First-principles data

[MACE-MPA-0 (machine-learned potential)] LaScCO [R3m] (remark: without LO-TO splitting): highest phonon wavenumber at q = 0 (without LO–TO splitting) = 513 cm-1
[PBEsol] 15R-zinc(II) sulfide, external pressure of 6 GPa (remark: without LO-TO splitting): highest phonon wavenumber at q = 0 (without LO–TO splitting) = 368 cm-1 [expt.: ZnS (F-43m) at ambient pressure: highest zone-centre phonon 276.9 cm⁻¹ (inelastic neutron scattering at room temperature)]
[PET-OMat-S (machine-learned potential)] MnIrGa2 [#123] (remark: without LO-TO splitting): highest phonon wavenumber at q = 0 (without LO–TO splitting) = 217 cm-1
[PET-OMAD-S (machine-learned potential)] ZrSiC2 [#156] (remark: without LO-TO splitting): highest phonon wavenumber at q = 0 (without LO–TO splitting) = 857 cm-1
[PBEsol] D019 Ti3In [P63/mmc] (remark: doubtful: differences from other cells or methods may come from unequal k-meshes, smearings or other settings; without LO-TO splitting): highest phonon wavenumber at q = 0 (without LO–TO splitting) = 267 cm-1
[r2SCAN] platinum disulphide, atomically thin sheet (remark: without LO-TO splitting): highest phonon wavenumber at q = 0 (without LO–TO splitting) = 341 cm-1
[SevenNet-l3i5+D3(BJ) (machine-learned potential)] MgCd4O5 [R3m] (remark: without LO-TO splitting): highest phonon wavenumber at q = 0 (without LO–TO splitting) = 559 cm-1
[PBEsol] cadmium dibromide, atomically thin sheet (remark: without LO-TO splitting): highest phonon wavenumber at q = 0 (without LO–TO splitting) = 180 cm-1
[r²SCAN+D3(BJ)-ATM] Mo4Se5Te3 [Pm], -1.5% biaxial strain in the (001) plane, other dimensions held (remark: without LO-TO splitting): highest phonon wavenumber at q = 0 (without LO–TO splitting) = 340 cm-1
[MACE-MPA-0 (machine-learned potential)] AuNiBi2 [#164] (remark: without LO-TO splitting): highest phonon wavenumber at q = 0 (without LO–TO splitting) = 161 cm-1
[LDA] GaBAs2 [#160] (remark: without LO-TO splitting): highest phonon wavenumber at q = 0 (without LO–TO splitting) = 651 cm-1
[PBEsol] NbRe2 [#164] (remark: without LO-TO splitting): highest phonon wavenumber at q = 0 (without LO–TO splitting) = 222 cm-1
[MACE-MPA-0 (machine-learned potential)] magnesium hafnate [#64] (remark: without LO-TO splitting): highest phonon wavenumber at q = 0 (without LO–TO splitting) = 672 cm-1
[r2SCAN] Zn3SeTe2 [#119] (remark: without LO-TO splitting): highest phonon wavenumber at q = 0 (without LO–TO splitting) = 206 cm-1
[MACE-MPA-0+D3(BJ) (machine-learned potential)] MgAl2S2Se2 [R-3m] (remark: without LO-TO splitting): highest phonon wavenumber at q = 0 (without LO–TO splitting) = 566 cm-1
[AM05] rock-salt NaBr [Fm-3m] (remark: without LO-TO splitting): highest phonon wavenumber at q = 0 (without LO–TO splitting) = 125 cm-1 [expt.: NaBr (Fm-3m): highest zone-centre phonon 135 cm⁻¹ (film, far-infrared transmission)]
[PBE] MgAu2SiS4 [#31] (remark: without LO-TO splitting): highest phonon wavenumber at q = 0 (without LO–TO splitting) = 498 cm-1
[PBEsol] Al2PAs [#160], lattice parameters set to Ga2PAs values (remark: without LO-TO splitting): highest phonon wavenumber at q = 0 (without LO–TO splitting) = 424 cm-1
[RPBE] Cs3Rb5O4 [R3m] (remark: without LO-TO splitting): highest phonon wavenumber at q = 0 (without LO–TO splitting) = 279 cm-1
[MACE-MPA-0+D3(BJ) (machine-learned potential)] Zn4GeSiO8 [#82] (remark: without LO-TO splitting): highest phonon wavenumber at q = 0 (without LO–TO splitting) = 856 cm-1
[PET-OMAD-S (machine-learned potential)] tungsten(IV) telluride, atomically thin sheet (remark: without LO-TO splitting): highest phonon wavenumber at q = 0 (without LO–TO splitting) = 244 cm-1
[MACE-MPA-0 (machine-learned potential)] Mo7CrN8 [Pmm2] (remark: without LO-TO splitting): highest phonon wavenumber at q = 0 (without LO–TO splitting) = 659 cm-1
[MACE-MPA-0 (machine-learned potential)] VAl2 [#191] (remark: without LO-TO splitting): highest phonon wavenumber at q = 0 (without LO–TO splitting) = 379 cm-1
[PET-OMAD-S (machine-learned potential)] SnSi9 [#160] (remark: without LO-TO splitting): highest phonon wavenumber at q = 0 (without LO–TO splitting) = 490 cm-1